Within GGA-PBEsol, Ti₃VSi₄ (Pmmm, no. 47) (-1.2% uniaxial deformation along [100]) is found to have a cell length a of 3.459 angstrom, a unit-cell parameter b of 4.198 angstrom, a c-axis lattice parameter of 7.555 angstrom, a D_calc of 4.646 g/cm^3, a mean nearest-neighbour distance of 2.548 angstrom and a minimum first-shell distance around Si of 2.530 angstrom.

In4NP2Sb (P-4m2) was studied in PET-OMat-S (machine-learned potential), where its B0 equals 59 GPa.

AgPd₂AuIn₂ (P3m1, no. 156) was studied in GGA-PBEsol, where its calculated bandgap energy equals 0.00 eV.

hexagonal tungsten disilicide (P6₂22, no. 180) was studied in PET-OMat-S (machine-learned potential), where its volume equals 13.6 Å^3/atom. When WSi2 (I4/mmm) is measured, the volume is 13.48 Å³/atom (diffraction).

Within GGA-PBEsol, a freestanding sheet of NiO₈Cl₂ (+0.5% in-plane biaxial strain) is found to have a maximum local spin moment of 1.605 μB, a ΔE vs. the undeformed cell of -0.106 meV/atom and a mean in-plane 2D stress (positive = tensile) of 0.254 N/m.

Within DFT-LDA, Sc2GaN3 (I4/mmm) is found to have a heat of formation of -1.67 eV per atom.

A freestanding sheet of InSb₃Te₆ was studied in GGA-PBEsol, where its calculated smallest valence-to-conduction band gap at the same k-point equals 0.716 eV.

Cd₅ZnS₃Se₃ (P3m1, no. 156) was studied in MACE-MPA-0 (machine-learned potential), where its C44 equals 12.54 GPa, its Poisson's ratio νH in the Hill approximation equals 0.356, its isotropic aggregate VP equals 3.690 km/s, its vt (polycrystal) equals 1.747 km/s and its Debye temperature (elastic) equals 194.7 K.

Sn₅STe₄ (I4/mmm, no. 139) (under 1.5 GPa) was studied in GGA-PBE, where its volume equals 30.4 Å^3/atom.

Within GGA-PBE, PtCoCuAl (P4mm) (remark: doubtful) is found to have an average DOS within approximately ±0.2 eV of the Fermi level of 0.788 states/eV per atom.

LiRuIn₂ (Fm-3m, no. 225) (+4.5% (110) biaxial strain) was studied in GGA-PBEsol, where its D_calc equals 7.993 g/cm^3, its mean nearest-neighbour distance equals 2.762 angstrom, its minimum first-shell distance around Li equals 2.758 angstrom, its largest Li–ligand distance in the first coordination shell equals 2.917 angstrom and its lattice strain perpendicular to the (110) planes equals -3.183 %.

HfZrN2 (P-6m2) (+2.25% biaxial strain in the (10-10) plane, other dimensions held) was studied in PET-OMat-S (machine-learned potential), where its ΔE vs. the undeformed cell equals 20.98 meV/atom and its direction-averaged in-plane stress σip (positive for tension) equals 12.08 GPa.

Within AM05, NbNiSi (F-43m, no. 216) is found to have a C44 of 81.33 GPa, a Poisson's ratio νH in the Hill approximation of 0.319, an isotropic aggregate VP of 6.648 km/s, a vt (polycrystal) of 3.430 km/s and a Debye temperature (elastic) of 466.3 K.

BaPbSn2O6 (Pmm2) (+1% biaxial strain in the (100) plane) was studied in SevenNet-0 (machine-learned potential), where its ΔE vs. the undeformed cell equals 2.267 meV/atom and its direction-averaged in-plane stress σip (positive for tension) equals 2.442 GPa.

Within BLYP+D3, Cd₂ZnTe₃ (Cm, no. 8) (+0.5% uniaxial deformation along [001]) is found to have a volume of 33.8 Å^3/atom.

Within PBE+D3(BJ), silver (R-3m, no. 166) is found to have an average DOS within approximately ±0.2 eV of the Fermi level of 0.272 states/eV per atom and an average Fermi velocity of 13.26 10⁵ m/s.

PbMoO₂S (P4/mmm, no. 123) was studied in MACE-MPA-0 (machine-learned potential), where its lowest q = 0 optical phonon frequency ν_opt (minus sign if imaginary) equals -128.1 cm⁻¹.

Within GGA-PBE, BaSrRu₂O₆ (P4/mmm, no. 123) (-3% (001) biaxial strain) is found to have an average DOS within approximately ±0.2 eV of the Fermi level of 0.693 states/eV per atom, a ΔE vs. the undeformed cell of 26.20 meV/atom and a direction-averaged in-plane stress σip (positive for tension) of -8.821 GPa.

In₈PAs₇ (I-42m, no. 121) (+1.5% (110) biaxial strain) was studied in GGA-PBEsol, where its cell length a equals 6.078 angstrom, its c-axis lattice parameter equals 24.58 angstrom, its D_calc equals 5.391 g/cm^3, its mean nearest-neighbour distance equals 2.623 angstrom, its minimum first-shell distance around As equals 2.641 angstrom and its largest As–ligand distance in the first coordination shell equals 2.665 angstrom.

HfMoN₂ (P-6m2, no. 187) was studied in GGA-PBE, where its volume equals 11.0 Å^3/atom.

GdNiAl₃ (I4mm, no. 107) was studied in GGA-PBEsol, where its net magnetic moment μ equals 1.43 μ_B/atom.

Within GGA-PBEsol, tungsten phosphide (P6₃/mmc, no. 194) is found to have a heat of formation of 0.27 eV per atom.

Ga₄Se₃S (P3m1, no. 156) was studied in PBE+D2, where its me* equals 0.14 m₀.

Within SCAN, gadolinium hexaboride (Pm-3m, no. 221) (under 2.5 GPa) is found to have a net magnetic moment μ of 1.00 μ_B/atom.

TiNbAlC (P-3m1) was studied in LAK, where its average DOS within approximately ±0.2 eV of the Fermi level equals 0.285 states/eV per atom.

Within GGA-PBEsol, TiSi3O8 (P3m1) (+1.2% uniaxial strain along [1-100]) is found to have a mean transverse strain ε_trans of -0.419 %.

Within r2SCAN meta-GGA, defect chalcopyrite zinc thiogallate (+2% (001) biaxial strain) is found to have a direction-averaged hole mass mh (harmonic mean) of 0.508 m₀, a ΔE vs. the undeformed cell of 3.210 meV/atom and a direction-averaged in-plane stress σip (positive for tension) of 1.295 GPa.

Within rigid-ion Morse (force field), SrZnSn₂O₆ (P4/mmm, no. 123) is found to have a lowest q = 0 optical phonon frequency ν_opt (minus sign if imaginary) of -115.2 cm⁻¹.

Within GGA-PBEsol, NaCoF₄ (Cmmm, no. 65) is found to have a largest F–ligand distance in the first coordination shell of 2.007 angstrom.

Within DFT-LDA, WZrS₂Te₂ (P-6m2, no. 187) is found to have a heat of formation of -0.73 eV per atom.

Fe2Co2N (P4/mmm) was studied in SevenNet-l3i5 (machine-learned potential), where its volume equals 10.3 Å^3/atom.

Within r2SCAN meta-GGA, δ′-NbN (P63/mmc) is found to have an average DOS within approximately ±0.2 eV of the Fermi level of 0.176 states/eV per atom, an average Fermi velocity of 4.536 10⁵ m/s and a relative energy (rocksalt phase = 0) of -206.9 meV/atom.